Calculated properties

At the PBEsol level, the (11$\bar{2}$0) surface of In$_2$GaPAs$_2$ (No. 156) (8.4 Å thin film) shows an E$_{vac}$ − E$_{CBM}$ of 4.1 eV.
At the r2SCAN level, Se substituting for N (site 2 of 2) in beta-Si3N4 (P63/m) (1 in 16) (remark: doubtful: it includes the strain energy of another functional's geometry) shows an energy of substitution of 7.1 eV.
According to PBEsol, Cd substituting for Sb in Nb6BiSb (Pm-3) (1 in 4) has an energy of substitution of 2.4 eV.
At the PBE level, the (100) surface of SiO2 (I41/amd) (5.3 Å film) shows a computed E$_g$ (direct) of 4.087 eV. Experimentally, bulk SiO2 (P42/mnm) has an optical gap of 8.75 eV (single crystal, 290 K, optical absorption threshold).
According to LDA, CdZn$_4$Te$_3$Se$_2$ (No. 8) has a lattice parameter a of 7.222 angstrom, a unit cell dimension b of 4.182 angstrom, a cell parameter along the c axis of 17.37 angstrom, a density ρ of 5.846 g/cm³, a nearest-neighbor distance averaged over all atoms of 2.521 angstrom and a mean Te–neighbor distance (4 nearest neighbors) of 2.627 angstrom.
At the PET-MAD-S 1.6 (machine-learned potential) level, the (11$\bar{2}$0) surface of Mg$_2$AsCl (No. 160) (8.7 Å thin film) shows a surface energy σ of 0.3 J m-2.
According to PBE, the (11$\bar{2}$0) surface of Sn$_2$CGe (No. 156) (7.9 Å thin film) has an E$_{vac}$ − E$_{CBM}$ of 4.1 eV.
According to MACE-MPA-0 (machine-learned potential), MgCdTi$_2$O$_6$ (No. 146) has an enthalpy of formation of -2.7 eV per atom.